Calculated properties

crystal & symmetry & system & theory & remark & result & measured \\
\hline
VMo3 & Immm & - & HSE06 hybrid DFT & without LO-TO splitting & highest zone-center phonon frequency 303 cm⁻¹ & - \\
tetragonal Cu3Ti5 & P4/mmm, No. 123 & - & r²SCAN+rVV10 & - & formation energy -0.10 eV per atom & - \\
tetragonal InZrHf & P4/nmm, No. 129 & - & PET-OMat-S (machine-learned potential) & - & volume 23.4 Å³ per atom & - \\
tetragonal Pd4Rh2La & I4/mmm, No. 139 & - & GGA-PBEsol & - & bulk modulus 174 GPa & - \\
tetragonal beryllium silicon nitride & I-42d, No. 122 & - & r2SCAN meta-GGA & - & volume 8.6 Å³ per atom & BeSiN2 (Pna21): volume = 8.36 Å³/atom (diffraction) \\
tetragonal BiZrSc & I4/mmm, No. 139 & - & PET-OMAD-S (machine-learned potential) & - & volume 23.4 Å³ per atom & - \\
tetragonal BiIn4Sb2Se & I-42m, No. 121 & - & DFT-LDA & - & volume 34.2 Å³ per atom & - \\
Rb2CdZrO4 & I-4 & on the lattice of K2CdZrO4 & HSE06 hybrid DFT & doubtful: it relaxed to a cell whose proportions differ from the given one's by over 8%; without LO-TO splitting & highest zone-center phonon frequency 769 cm⁻¹ & - \\
rhombohedral PbAgSeI & R3m, No. 160 & - & HSE06 hybrid DFT & - & calculated band gap 1.87 eV & - \\
rock-salt zinc oxide & Fm-3m, No. 225 & - & r2SCAN meta-GGA & - & calculated band gap 1.57 eV & ZnO (hexagonal): band gap = 3.3 eV (298 K, direct, approximate) \\
orthorhombic ordered Ga0.2Al0.8N & Imm2, No. 44 & +1% uniaxial strain along [100] & r²SCANh & - & calculated band gap 4.49 eV & - \\
orthorhombic zirconium germanate & Cmmm, No. 65 & -0.75% biaxial strain in the (010) plane & HSE06 hybrid DFT & - & calculated band gap 3.17 eV & - \\
trigonal cesium hexafluorozirconate & P-3m1, No. 164 & - & HSE06 hybrid DFT & - & calculated band gap 9.15 eV & - \\
tetragonal Ni6Pt2Fe2CuMn & I4mm, No. 107 & - & r2SCAN meta-GGA & - & volume 12.0 Å³ per atom & - \\
Cs2RbKF4 & P2/m & - & GGA-PBEsol & - & shear modulus (Hill average) 12.99 GPa; Young's modulus (Hill average) 33.66 GPa; Poisson's ratio (Hill average) 0.295; longitudinal speed of sound in a polycrystal 3.281 km/s; transverse speed of sound in a polycrystal 1.768 km/s & - \\
hexagonal Co2Ru3Nb & P-6m2, No. 187 & - & rMS-RPBEl & - & formation energy 0.19 eV per atom & - \\
tetragonal WHf5 & P4/mmm, No. 123 & - & HISS & - & lowest optical phonon at the zone centre (negative if imaginary) 63.32 cm⁻¹ & - \\
tetragonal Nb3ZrC2N2 & P4/mmm, No. 123 & - & r2SCAN meta-GGA & - & formation energy -1.04 eV per atom & - \\
tetragonal Sn2Ni5Au & I4/mmm, No. 139 & - & HSE06 hybrid DFT & - & calculated band gap 0.00 eV & - \\
monoclinic InHOSe & P21/m, No. 11 & - & r²SCAN+D3(BJ) & - & calculated band gap 1.31 eV & - \\
Hf2TiN & P63/mmc & - & r2SCAN meta-GGA & - & lowest optical phonon at the zone centre (negative if imaginary) 42.27 cm⁻¹ & - \\
tetragonal Ta2ZrSi2 & P4/mbm, No. 127 & - & rVV10 & - & formation energy -0.56 eV per atom & - \\
cubic BiAu4Ca4Sb3 & P-43m, No. 215 & - & r²SCAN+SOC & - & volume 26.1 Å³ per atom & - \\
monoclinic ZnLiRbS2 & C2/c, No. 15 & +1.5% biaxial strain in the (100) plane & PET-MAD-S 1.6 (machine-learned potential) & - & energy relative to the unstrained cell 1.792 meV/atom; mean in-plane stress, positive in tension 0.840 GPa & - \\
orthorhombic ordered W0.5Mo0.5Pt & Pmmm, No. 47 & - & DFT-LDA & - & lowest optical phonon at the zone centre (negative if imaginary) 101.5 cm⁻¹ & - \\
tetragonal Al2Mo3 & P4/mbm, No. 127 & - & r²SCAN+rVV10 & - & density of states within about 0.2 eV of the Fermi level 0.743 states/eV per atom & - \\
trigonal Sn2BaTe3 & P-3m1, No. 164 & - & GLLB-SC & - & mean electron effective mass 0.21 electron masses & - \\
tetragonal TaBa2O4 & I4/mmm, No. 139 & at 2 GPa & GGA-PBEsol & - & lowest optical phonon at the zone centre (negative if imaginary) 94.74 cm⁻¹ & - \\
monoclinic ordered Mg0.5Cd0.25Zn0.25O & Cm, No. 8 & - & EV93 & - & calculated band gap 1.89 eV & - \\
monoclinic TiLu2O5 & C2/c, No. 15 & - & DD-RSH-CAM & - & calculated smallest direct gap 6.413 eV & - \\
tellurobismuthite (bismuth telluride) & - & +1.5% uniaxial strain along [11-20] & GFN1-xTB (tight binding) & - & energy relative to the unstrained cell 0.603 meV/atom; uniaxial stress, positive in tension 0.381 GPa & - \\
hexagonal V3N & P6322, No. 182 & on the lattice of W3N & HSE06 hybrid DFT & - & density of states within about 0.2 eV of the Fermi level 0.595 states/eV per atom & - \\